Computed values

crystal & space group & system & theory & remark & result & observed \\
\hline
orthorhombic MnB4 & Immm & +3% shear, axes [001] and [100] & PBEsol & - & DOS within ~0.2 eV of EF 0.157 states/eV per atom; degree of spin polarisation around EF -11.52 %; maximum spin magnetic moment on a single atom 0.553 μB; energy difference ΔE with respect to the unstrained lattice 4.940 meV atom⁻¹; shearing stress 7.290 GPa & - \\
orthorhombic AlY & Cmcm & - & PBEsol & - & DOS within ~0.2 eV of EF 1.180 states/eV per atom; average band velocity magnitude at EF 2.694 10⁵ m/s; GH 36.76 GPa; Young's modulus E in the Hill approximation 92.02 GPa; isotropic Poisson ratio (VRH) 0.252; polycrystalline P-wave velocity 5.234 km s⁻¹ & - \\
Ir7Ge & Fm-3m & - & PBEsol & - & DOS within ~0.2 eV of EF 0.770 states/eV per atom & - \\
tetragonal GaY4Mg3 & P4/mmm & ε_biax = +1.5% in the (001) plane & v2-sregTM & - & DOS within ~0.2 eV of EF 0.981 states/eV per atom & - \\
monoclinic Ni2Pt2Pd3Fe3 & Pm & +5.4% shear, axes [100] and [010] & r2SCAN & - & DOS within ~0.2 eV of EF 0.744 states/eV per atom; degree of spin polarisation around EF -58.72 %; maximum spin magnetic moment on a single atom 3.242 μB & - \\
TiRu7 & Fm-3m & - & PBEsol & - & DOS within ~0.2 eV of EF 1.071 states/eV per atom & - \\
hexagonal Al3Ni2Ce & P6/mmm & - & r2SCAN & - & DOS within ~0.2 eV of EF 0.820 states/eV per atom & - \\
orthorhombic SnGeCSi5 & P222 & - & LDA & - & DOS within ~0.2 eV of EF 0.129 states/eV per atom & - \\
rhombohedral Zn3CoMg2 & R-3m & +3.6% shear, axes [11-20] and [1-100] & PBEsol & - & DOS within ~0.2 eV of EF 0.510 states/eV per atom; energy difference ΔE with respect to the unstrained lattice 3.315 meV atom⁻¹; shearing stress 1.968 GPa & - \\
trigonal Cu2MgCaP2 & P-3m1 & - & PBEsol+D3(BJ) & - & DOS within ~0.2 eV of EF 0.085 states/eV per atom & - \\
rhombohedral Ag6Ni & R-3m & - & rSCAN & - & DOS within ~0.2 eV of EF 0.364 states/eV per atom & - \\
cubic Ir3Cr & Pm-3m & -0.75% strain applied along the [111] axis & HSE06 & - & DOS within ~0.2 eV of EF 0.533 states/eV per atom; degree of spin polarisation around EF 39.67 %; maximum spin magnetic moment on a single atom 2.983 μB & - \\
orthorhombic MoNbTe4 & Amm2 & -1.6% strain applied along the [100] axis & vdW-DF-C09 & - & DOS within ~0.2 eV of EF 0.641 states/eV per atom & - \\
hexagonal Al3AuIn3Ge2 & P-62m & ε_biax = -2.4% in the (10-10) plane & MS1 & - & DOS within ~0.2 eV of EF 0.337 states/eV per atom & - \\
rhombohedral PdRuSi4 & R-3m & - & r2SCAN+rVV10 & - & DOS within ~0.2 eV of EF 0.345 states/eV per atom & - \\
tetragonal RhYC & P42/mmc & - & PBEsol+SOC & - & DOS within ~0.2 eV of EF 0.499 states/eV per atom & - \\
MnAl & P4/mmm & -1.5% uniaxial strain along [110] & WC & - & DOS within ~0.2 eV of EF 0.533 states/eV per atom; average band velocity magnitude at EF 4.770 10⁵ m/s; degree of spin polarisation around EF -36.77 %; maximum spin magnetic moment on a single atom 2.193 μB & unstrained MnAl (τ, P4/mmm): ordered moment = 1.94 μB (for Mn) \\
TaV2C2 & P63/mmc & on the lattice of TaTi2C2 & PBEsol & - & DOS within ~0.2 eV of EF 0.871 states/eV per atom; degree of spin polarisation around EF -8.12 %; maximum spin magnetic moment on a single atom 0.293 μB & - \\
Mg3Y2CuAu & Amm2 & - & HSE12s & - & DOS within ~0.2 eV of EF 0.469 states/eV per atom & - \\
orthorhombic CoFe3Hf4 & Pmmm & - & r2SCAN & - & DOS within ~0.2 eV of EF 0.439 states/eV per atom; degree of spin polarisation around EF 55.80 %; maximum spin magnetic moment on a single atom 1.200 μB & - \\
Nb2GaC MAX phase & P63/mmc & -0.5% uniaxial strain along [0001] & HISS+SOC & - & DOS within ~0.2 eV of EF 0.334 states/eV per atom; energy difference ΔE with respect to the unstrained lattice 0.286 meV atom⁻¹; axial stress under uniaxial loading (tensile positive) -1.091 GPa & - \\
Mo5Ru3Ni2 & Cm & at 10 GPa & PBEsol & - & DOS within ~0.2 eV of EF 0.915 states/eV per atom & - \\
1T-PdSe2 & P-3m1 & +1.2% strain applied along the [0001] axis & r2SCAN & - & DOS within ~0.2 eV of EF 0.369 states/eV per atom; average band velocity magnitude at EF 4.833 10⁵ m/s; energy difference ΔE with respect to the unstrained lattice 0.278 meV atom⁻¹; axial stress under uniaxial loading (tensile positive) 0.335 GPa & - \\
rhombohedral In3Rh4Sc & R-3m & +6.75% shear, axes [1-100] and [0001] & r2SCAN & doubtful: the average over energy may be far from the value at the Fermi level itself, and can even change the other way & DOS within ~0.2 eV of EF 0.464 states/eV per atom & - \\
trigonal Ag3NiBa2Si2 & P3m1 & using the Ba2NiCu3Si2 cell parameters & r2SCAN & - & DOS within ~0.2 eV of EF 0.423 states/eV per atom; Young's modulus E in the Hill approximation 89.72 GPa; second-order elastic constant C13 70.77 GPa; second-order elastic constant C33 128.1 GPa; second-order elastic constant C44 21.13 GPa & - \\
tetragonal Al5CuRh4 & P4/mmm & ε_biax = +2.4% in the (001) plane & SOGGA11 & doubtful & DOS within ~0.2 eV of EF 0.382 states/eV per atom & - \\
rhombohedral HgSbAs & R3m & - & rev-vdW-DF2 & - & DOS within ~0.2 eV of EF 0.231 states/eV per atom; average band velocity magnitude at EF 6.345 10⁵ m/s & - \\
monoclinic NiPd2PtGe4 & Pm & +1.5% strain applied along the [001] axis & MS2 & - & DOS within ~0.2 eV of EF 0.307 states/eV per atom & - \\
MgSr & Pm-3m & - & WC & - & DOS within ~0.2 eV of EF 0.909 states/eV per atom; average band velocity magnitude at EF 4.665 10⁵ m/s & - \\
CsCl-type AlFe & - & +1.6% biaxial (111) strain at constant perpendicular cell length & LDA & - & DOS within ~0.2 eV of EF 1.197 states/eV per atom; average band velocity magnitude at EF 3.002 10⁵ m/s; degree of spin polarisation around EF -63.81 %; maximum spin magnetic moment on a single atom 0.661 μB & unstrained AlFe (Pm-3m): ordered moment = 0 μB (for Fe) \\
tetragonal BaSrSb & I4/mmm & using the SrCaSb cell parameters & vdW-DF-cx & - & DOS within ~0.2 eV of EF 0.422 states/eV per atom & - \\
tetragonal RuMn4Nb5 & P4/mmm & - & mBEEF & - & DOS within ~0.2 eV of EF 0.422 states/eV per atom & - \\